Simulation summary

crystal & space group & system & experiment & theory & remark & result \\
\hline
LiCuVO$_4$ (lithium copper vanadate) & #74 & - & static permittivity 7.4 (single crystal, along a, 2 K, linear background of quasi-static polarisation loops) & PBE+U & - & static dielectric constant κ 18.0 \\
cyanospinel potassium tetracyanomercurate & - & - & a = 12.79 Å (H1_1 (spinel type), diffraction) & PBEsol & - & a-axis lattice constant 12.776 Å \\
zincite (zinc oxide) & - & with r2SCAN cell and atomic positions & electronic permittivity 3.75 (wurtzite) & PBEsol & on the structure from r²SCAN & clamped-ion dielectric permittivity ε(∞) 5.32 \\
Fe2As & P4/nmm & - & - & MS2 & - & net spin moment 0.29 μB per atom \\
GdIr$_2$ & #227 & - & formation enthalpy -210 kJ/mol (powder, direct synthesis calorimetry) & r2SCAN+rVV10, corrected for spin-orbit coupling & - & formation energy from the elements -0.83 eV/atom \\
KCN & Pmmn & - & - & SCAN & - & rigidity modulus μ of the isotropic aggregate 6.78 GPa; tensile modulus (isotropic) 18.1 GPa; isotropic transverse contraction ratio 0.333 \\
CdI2-type magnesium iodide & - & - & - & PBE0 & - & theoretical energy gap 5.32 eV \\
Fe$_2$GeO$_4$ (iron orthogermanate) & #227 & - & volume 10.63 Å³/atom (diffraction) & r2SCAN+D4 & - & volume 10.4 Å3/atom \\
Cr$_2$N (dichromium nitride) & #162 & - & a = 4.76, c = 4.438 Å (hexagonal) & r2SCAN-L & - & a-axis lattice constant 4.818 Å; cell parameter along the c axis 4.516 Å \\
HgIn2S4 & Fd-3m & on the r2SCAN structure & smallest direct gap 1.75 eV (optical reflection) & DD-r2SCANH with spin-orbit coupling & - & theoretical direct band gap 1.88 eV \\
LaAu$_2$Ge$_2$ & #139 & - & - & MS2 & - & compressional wave velocity v$_p$ 3.79 km s⁻¹; shear wave velocity 1.95 km s⁻¹; characteristic Debye temperature Θ 236 K \\
U$_3$Si (triuranium silicide) & #140 & - & - & PBEsol & - & net spin moment 0.00 μB per atom \\
IrSi3 & P63mc & - & - & BLYP & - & formation energy from the elements 0.25 eV/atom \\
beta-AgI & P63mc & - & shear modulus 4.39 GPa (wurtzite, 298 K, Hill average of measured single-crystal constants, ultrasonic pulse), Young's modulus 12 GPa (β), Poisson's ratio 0.4 (β), C11 29.3 GPa (β, single crystal, 298 K, constant electric field), C12 21.3 GPa (β, single crystal, 298 K, constant electric field), C13 19.6 GPa (β, single crystal, 298 K, constant electric field) & r2SCANh & - & rigidity modulus μ of the isotropic aggregate 5.06 GPa; tensile modulus (isotropic) 14.3 GPa; isotropic transverse contraction ratio 0.415; elastic constant C$_{11}$ 34.9 GPa; elastic constant C$_{12}$ 25.6 GPa; elastic constant C$_{13}$ 23.3 GPa \\
corundum-type Mg$_4$Nb$_2$O$_9$ & - & - & static permittivity 11 (corundum structure, microwave range) & HSEsol & - & static dielectric constant κ 12.8 \\
1T-vanadium diselenide & - & - & - & PBEsol & - & formation energy from the elements -0.73 eV/atom \\
bcc niobium & - & - & - & LAK & - & net spin moment 0.00 μB per atom \\
MnSO4 & Cmcm & - & a = 5.267, b = 8.046, c = 6.848 Å (diffraction, on the paper's own axes) & PBE+D3 & D3 may have made this false & a-axis lattice constant 5.325 Å; b 8.065 Å; cell parameter along the c axis 6.765 Å \\
Bi$_3$(TeO$_6$)(BO$_3$) & #173 & with r2SCAN cell and atomic positions & - & G0W0 from HSE06 & - & theoretical direct band gap 4.96 eV \\
rock-salt BaS & Fm-3m & - & formation enthalpy -440 kJ/mol, or -2.3 eV/atom (NaCl type (B1), 298 K) & r2SCAN & - & formation energy from the elements -2.43 eV/atom \\
rock-salt ZrN & Fm-3m & - & formation enthalpy -87 kcal/mol (298 K) & r2SCANh & - & formation energy from the elements -1.94 eV/atom \\
VCl3 & R-3 & - & volume 22.62 Å³/atom (diffraction) & PBE & - & volume 28.3 Å3/atom \\
orthorhombic silicon phosphide & #36 & - & formation enthalpy -15 kcal/mol & PET-OMATPES (a learned potential that was trained on r2SCAN), at its own relaxed structure and not DFT's & - & formation energy from the elements -0.17 eV/atom \\
scheelite-type BaMoO4 & I41/a & - & formation enthalpy -1550 kJ/mol, or -2.67 eV/atom (scheelite, tetragonal, powder, 298.15 K, solution calorimetry) & vdW-DF-cx & - & formation energy from the elements -2.65 eV/atom \\